Within DFT (LDA), L12 Fe₃Ga (parallel spin alignment) is found to have a N(E) within ~0.2 eV of EF of 0.750 states/eV per atom, an avg. Fermi velocity vF of 2.621 10⁵ m/s, a spin polarisation in the vicinity of the Fermi level of 7.43 % and a maximum spin magnetic moment on a single atom of 2.160 Bohr magnetons. In the lab, Fe3Ga (Fm-3m) shows an ordered moment of 2.5 μB (for Fe). Fe₄CoGa₅ (space group P4/mmm) was studied in LDA (VWN), where its magnetization M equals 0.23 μ_B/atom. Within PBEsol+SOC, FeCo₃B₄ (space group Pm) is found to have a magnetization M of 0.11 μ_B/atom. Within PET-OMat-S (machine-learned potential), MoRe₂B₄ (space group Immm) is found to have a V/N of 9.6 A^3/atom. Within DD-RSH-CAM, C22H10Cl4N2 (space group P-1) (at 2 GPa) is found to have a theoretical band gap Eg of 2.82 eV. Within TM, Hf2NbSe3Te3 (space group P3m1) is found to have a N(E) within ~0.2 eV of EF of 0.440 states/eV per atom. Within MACE-MPA-0 (machine-learned potential), AlB7P6As2 (space group P3m1) is found to have a frequency of the lowest Γ-point optical mode (negative values denote imaginary frequencies) of 44.03 cm⁻¹. Na₂CO₃ (space group P6₃/mmc) ((0001) in-plane biaxial strain of -0.5%) was studied in PET-OMat-S (machine-learned potential), where its V/N equals 12.7 A^3/atom. As measured, unstrained Na2CO3 (C2/m) has a volume of 11.39 Å³/atom (110 K, diffraction). ScNiTiSi₂ (space group C2/m) was studied in DFT-PBEsol, where its theoretical band gap Eg equals 0.00 eV. Within HSE06+D3, InGeTe3 (space group R-3) (-4.5% biaxial strain in the (0001) plane) is found to have a lattice strain perpendicular to the (0001) planes of 2.154 %. Within DFT-HSE06, Ta8Co (space group I4/mmm) (-3% biaxial strain in the (001) plane) is found to have a N(E) within ~0.2 eV of EF of 0.634 states/eV per atom, a strain energy Es of 31.83 meV per atom and a mean in-plane stress (negative in compression) of -10.60 GPa. Within PBEsol+DMFT, Co₃Ni (space group P6̄m2) ((0001) in-plane biaxial strain of +1%) is found to have a theoretical band gap Eg of 0.00 eV. Within DFT-HSE06, Au₂Cu₃NiBi₂ (space group Amm2) is found to have a V/N of 17.5 A^3/atom. BaNiO₂ (space group Cmcm) ((100) in-plane biaxial strain of +0.8%) was studied in DFT-r2SCAN, where its theoretical minimum direct energy gap equals 0.875 eV. Within DFT-r2SCAN, Sn₃Pb (space group I4̄2d) is found to have an a of 8.451 Å, a length of lattice vector c of 6.488 Å, a D_calc of 8.075 g cm⁻³ and an average distance from each atom to its closest neighbor of 3.048 Å. C₃₂H₁₆O₆ (space group P2₁/c) (at a pressure of 1 GPa) was studied in PBEsol+D3, where its theoretical minimum direct energy gap equals 0.734 eV.